Computed values

According to PBE, the (10-10) surface of LaPd2Zn [P63/mmc] (11.4 Å film) (remark: doubtful: it includes the strain energy of another functional's geometry) has a surface energy γ of 1.4 J/m^2.

At the PBEsol level, the (10-10) facet of wurtzite ZnO [P63mc] (film thickness 8.5 Å) shows a CBM depth below vacuum of 4.9 eV. Measurements on it find an electron affinity of 4.6 eV ((10-10) face).